| Crystal | Space group | System | Functional | Remark | Result | experiment |
|---|---|---|---|---|---|---|
| In2MoWN6 | R3 | - | optB88-vdW | - | calculated minimum direct band gap 1.794 eV | - |
| trigonal Au$_{2}$Ca$_{2}$AsSb | No. 156 | (0001) biaxial strain, ε = +2% | GGA-PBEsol | - | DOS near E$_{F}$ (about ±0.2 eV) 0.071 states/eV per atom; elastic strain energy 8.414 meV/atom; avg. in-plane stress (+ = tension) 2.799 GPa | - |
| InGa6P4Sb3 | Cm | - | mTASK | - | strong-absorption edge at α = 10 × 10⁴ cm⁻¹ 2.443 eV; reflectance at 589 nm 31.46 %; refractive index at 589 nm 3.540; Im(ñ) at 589 nm 0.223; refractive index at 193 nm 1.784; Im(ñ) at 193 nm 2.707 | - |
| Ag8Si | I4/mmm | - | MS-B86bl | doubtful: the k-mesh, or the interpolation on it, may be too coarse | DOS near E$_{F}$ (about ±0.2 eV) 0.250 states/eV per atom | - |
| monoclinic WCaO$_{4}$ | No. 13 | - | HSE | - | volume 13.0 A^3/atom | WCaO4 (I41/a): volume = 13.02 Å³/atom (298 K, diffraction) |
| wurtz-stannite ZnCu$_{2}$GeSe$_{4}$ | - | (100) biaxial strain, ε = -0.8% | HSE | - | calculated bandgap 1.01 eV | unstrained ZnCu2GeSe4 (tetragonal): band gap = 1.63 eV |
| rhombohedral AlNiF$_{6}$ | No. 148 | - | GGA-PBEsol | - | calculated bandgap 0.00 eV | - |
| orthorhombic BiHgLi | No. 63 | - | rev-vdW-DF2 | - | ΔH$_{f}$ -0.20 eV/atom | - |
| tetragonal FeOsCaP$_{2}$ | No. 119 | - | GGA-PBEsol | - | volume 15.0 A^3/atom | - |
| trigonal MgSr$_{2}$H$_{6}$ | No. 164 | -1% strain applied along the [11$\bar{2}$0] axis | GGA-PBEsol | - | volume 11.6 A^3/atom | - |
| cubic SmNaRb$_{2}$Cl$_{6}$ | No. 225 | with the lattice vectors of Cs$_{2}$NaSmCl$_{6}$ | GGA-PBEsol | - | average nearest-neighbor distance 2.893 Å; avg. NN distance at the Rb site (12 neighbors) 3.800 Å | - |
| trigonal ReCl$_{6}$ | No. 162 | (0001) biaxial strain, ε = -2% | TASK | - | DOS near E$_{F}$ (about ±0.2 eV) 0.476 states/eV per atom; spin polarisation in the vicinity of the Fermi level 100 %; maximum site-projected spin moment 1.133 μ_B | - |
| InScPt2Ga2 | P-3m1 | at 5 GPa | r²SCAN | - | calculated bandgap 0.00 eV | - |
| rhombohedral TaScMg$_{2}$O$_{6}$ | No. 146 | - | GGA-PBEsol | - | elastic Debye temperature θ$_{D}$ 593.8 K | - |
| monoclinic Ga$_{2}$Co$_{4}$Y$_{2}$La | No. 12 | +0.75% strain applied along the [001] axis | r²SCAN | - | DOS near E$_{F}$ (about ±0.2 eV) 0.659 states/eV per atom; spin polarisation in the vicinity of the Fermi level -20.90 %; maximum site-projected spin moment 1.523 μ_B | - |
| orthorhombic InPt$_{4}$La | No. 65 | - | PET-OMat-S (machine-learned potential) | - | incompressibility 142 GPa | - |
| orthorhombic Ga$_{2}$SrTe$_{4}$ | No. 66 | - | r²SCAN | - | volume 33.8 A^3/atom | volume = 32.54 Å³/atom (diffraction) |
| LiCd2InTe4 | I-42m | - | r²SCAN | without LO-TO splitting | highest-frequency Γ mode without LO–TO splitting 311 cm^-1 | - |
| trigonal Al$_{8}$P$_{4}$As$_{3}$Sb | No. 156 | - | GFN1-xTB (tight binding) | - | C44 12.28 GPa; Voigt-Reuss-Hill Poisson ratio ν$_{VRH}$ 0.378; Vickers hardness (empirical model) 2.754 GPa; longitudinal sound speed in the polycrystalline material 5.348 km s⁻¹; transverse acoustic velocity v$_{T}$ in polycrystalline form 2.366 km s⁻¹; elastic Debye temperature θ$_{D}$ 284.3 K | - |
| orthorhombic CuC$_{4}$P$_{3}$ | No. 46 | - | r2SCAN+D3(BJ) | - | ΔH$_{f}$ 0.88 eV/atom | - |
| trigonal BiMnKCl$_{6}$ | No. 149 | - | PBEsol+SOC | - | magnetic moment 0.56 Bohr magnetons per atom | - |
| rhombohedral Sn$_{2}$CdPb$_{2}$S$_{5}$ | No. 166 | (0001) biaxial strain, ε = -0.5% | HSE | - | calculated minimum direct band gap 0.654 eV; elastic strain energy 0.416 meV/atom; avg. in-plane stress (+ = tension) -0.478 GPa | - |
| tetragonal Pd$_{9}$Fe$_{2}$Zr | No. 123 | - | PET-OMat-S (machine-learned potential) | - | incompressibility 161 GPa | - |
| TlS | I4/mcm | on the lattice of TlSe | r²SCAN | - | calculated minimum direct band gap 1.504 eV | TlS (TlS II, α-NaFeO2 type, R-3m): optical gap = 1.0 eV (298 K, metastable high-pressure phase, measured at ambient pressure; approximate, ±0.1 eV, optical absorption) |